Calculated properties

| compound | symmetry | system | functional | remark | result | experimental value |
|---|---|---|---|---|---|---|
| hexagonal Ga3Y | P63/mmc | - | DFT-PBEsol | doubtful | mean NN distance 2.817 Å | - |
| trigonal AlGaInP3 | P3m1 | - | GW (G0W0 from LDA) | - | calculated band gap 1.63 eV | - |
| monoclinic BrGa2Sb | Cm | - | r2SCAN+D3(BJ) | - | hole eff. mass (directional harmonic avg.) 0.519 m_0 | - |
| orthorhombic AsAuS | Pnma | - | MACE-MPA-0 (machine-learned potential) | doubtful: it relaxed to a cell whose proportions differ from the given one's by over 8%; without LO-TO splitting | top zone-centre optical mode 317 cm^-1 | - |
| trigonal Co5Mg3O8 | P3m1 | - | MACE-MPA-0 (machine-learned potential) | not the ground state | compression modulus 140 GPa | - |
| Sb2S3 | R-3m | - | DFT (LDA) | - | cell volume per atom 22.6 A^3/atom | Sb2S3 (Pnma): volume 24.25 Å³/atom (diffraction) |
| rhombohedral ordered SnS0.5Se0.5 | R-3m | -0.5% equibiaxial strain in (11-20) | PET-OMat-S (machine-learned potential) | - | cell volume per atom 26.2 A^3/atom | - |
| rhombohedral AlO3Sc | R-3 | R3-ordered, unlike-pair fraction 64% | HSEsol | doubtful: it includes the strain energy of another functional's geometry | E − E(R3c ordering) 20.46 meV atom⁻¹ | - |
| monoclinic GeO6Si2 | C2 | -2% equibiaxial strain in (001) | HSE06@PBE | - | calculated band gap 6.56 eV | - |
| ScCl3 | - | sheet | DFT-PBE | - | calculated direct gap Eg,dir 3.932 eV | - |
| hexagonal HfN6W5 | P-6m2 | - | DFT-PBEsol | - | crystallographic density Dx 15.94 g/cm³; mean NN distance 2.155 Å; length of lattice vector a 2.911 Å; cell parameter along the c axis 16.78 Å; average nearest-neighbor distance at the 6-coordinate W site 2.168 Å | - |
| NbPdTaTe6 | - | two-dimensional crystal | DFT-PBEsol | doubtful | density of states within about 0.2 eV of the Fermi energy 0.252 states/eV per atom | - |